{"formula": "ordered SrZr0.5Hf0.5O3", "sg": "P4/mmm", "xc": "PW91", "calculated band gap [eV]": 3.3}
{"formula": "CuNiO4", "case": "sheet", "xc": "DFT-PBEsol", "work function [eV]": 7.5}
{"formula": "V4NiAs", "sg": "P4/mcc", "xc": "DFT-PBE", "net magnetic moment [μB per atom]": 0.0}
{"formula": "Hf2N2O", "sg": "Cmc21", "xc": "B3LYP", "calculated band gap [eV]": 4.8}
{"formula": "D022 tantalum trialuminide", "xc": "DFT-PBE", "density [g/cm³]": 6.803, "mean distance to the nearest neighbour [Å]": 2.731, "lattice constant a [Å]": 3.862, "lattice constant c [Å]": 8.573, "mean distance from the Ta site to its 12 nearest neighbours [Å]": 2.833, "experiment": "density = 7.02 g/cm³ (298 K), a = 3.84 Å (tI8)"}
{"formula": "indium monotelluride", "sg": "P63/mmc", "xc": "PBEsol+D3(BJ)", "remark": "doubtful: it includes the strain energy of another functional's geometry", "formation energy [eV per atom]": -0.2, "experiment": "InTe (I4/mcm): formation enthalpy = -17.2 kcal/mol, or -0.373 eV/atom (298 K)"}
{"formula": "LuFe6Ge3Si3", "sg": "P-6m2", "case": "ferromagnetic", "xc": "DFT-PBEsol", "density of states within about 0.4 eV of the Fermi level [states/eV per atom]": 0.819, "spin polarisation near the Fermi level [%]": -45.51, "largest spin moment on one atom [μB]": 1.174}
{"formula": "ZrHf2C2Si", "sg": "P3m1", "case": "(0001)-plane biaxial strain: -2.4%", "xc": "DFT-PBE", "calculated band gap [eV]": 0.0}
{"formula": "Ba2LaAsO6", "sg": "C2/m", "case": "lattice fixed to that of Ba2LaSbO6", "xc": "WC", "remark": "doubtful", "hole mass (harmonic mean over directions) [m_e]": 1.651}
{"formula": "ordered Ge0.3Si0.7", "sg": "Cm", "xc": "RPBE", "remark": "doubtful: it includes the strain energy of another functional's geometry", "formation energy [eV per atom]": 0.0}
{"formula": "zinc metagermanate ilmenite", "xc": "PBE+U", "calculated band gap [eV]": 2.8}
{"formula": "ordered W0.5Mo0.5Se1.75Te0.25", "sg": "P3m1", "case": "(0001)-plane biaxial strain: -3%", "xc": "PBE+D3(BJ)", "calculated band gap [eV]": 0.6}
{"formula": "monoclinic tungsten trioxide", "sg": "P21/c", "xc": "DFT-PBE", "mean electron effective mass [electron masses]": 0.50, "experiment": "electron mass = 0.9 m_e (298 K, approximate value)"}
{"formula": "Mo", "sg": "Im-3m", "xc": "DFT (LDA)", "elastic constant C44 [GPa]": 106.3, "Poisson's ratio (Hill average)": 0.311, "longitudinal speed of sound in a polycrystal [km/s]": 6.607, "transverse speed of sound in a polycrystal [km/s]": 3.462, "elastic Debye temperature [K]": 466.0, "experiment": "C44 = 108.9 GPa (298 K, ultrasonic pulse superposition), Poisson's ratio = 0.293 (bcc), longitudinal speed of sound = 6.552 km/s (cubic, 0 K), transverse speed of sound = 3.41 km/s (bcc, at 2.25 MHz), Debye temperature = 423 K (compiled low-temperature limit)"}
{"formula": "magnesium molybdate", "sg": "I41/amd", "case": "lattice fixed to that of MgCrO4", "xc": "DFT-PBEsol", "remark": "without LO-TO splitting", "highest zone-center phonon frequency [cm⁻¹]": 1007}
{"formula": "ordered CdSe0.5S0.5", "case": "2D sheet", "xc": "DFT-PBE", "electron affinity [eV]": 4.6}
{"formula": "Na2LiAlF6", "sg": "Fm-3m", "xc": "DFT (r2SCAN)", "calculated band gap [eV]": 7.7}
{"formula": "Ba2CaReS6", "sg": "I4/m", "case": "-3% uniaxial deformation along [001]", "xc": "DFT-PBEsol", "mean transverse strain [%]": 1.087}
{"formula": "Bi2FeAlO6", "sg": "C2/m", "xc": "PBE+U", "remark": "doubtful: the result may owe much to the strain of another method's geometry", "density of states within about 0.2 eV of the Fermi level [states/eV per atom]": 0.027, "spin polarisation near the Fermi level [%]": 37.67, "largest spin moment on one atom [μB]": 4.222}
{"formula": "CdMnTe2", "sg": "P-3m1", "case": "ε = -3% along [0001], all other strain components zero", "xc": "DFT (LDA)", "net magnetic moment [μB per atom]": 1.0}
{"formula": "niobium dioxide", "sg": "C2/m", "case": "(100)-plane biaxial strain: +2.4%", "xc": "DFT-PBEsol", "volume [Å³ per atom]": 13, "experiment": "unstrained NbO2 (I41/a): volume = 11.69 Å³/atom (diffraction)"}
{"formula": "LaSi2NbO8", "sg": "I-4m2", "case": "(100)-plane biaxial strain: +2.4%", "xc": "DFT (LDA)", "remark": "doubtful: the k-points may have missed a band edge, or a crossing of bands", "mean electron effective mass [electron masses]": 2.61}
{"formula": "Cd3BiPAs2", "sg": "P-6m2", "xc": "DFT (LDA)", "volume [Å³ per atom]": 29}
{"formula": "La2ScAlO6", "sg": "I4/m", "xc": "DFT-PBEsol", "lattice constant a [Å]": 5.494, "lattice constant c [Å]": 7.852, "density [g/cm³]": 6.246, "mean distance to the nearest neighbour [Å]": 2.030, "shortest distance from O to its first shell of neighbours [Å]": 1.884, "longest distance from O to its first shell of neighbours [Å]": 2.070}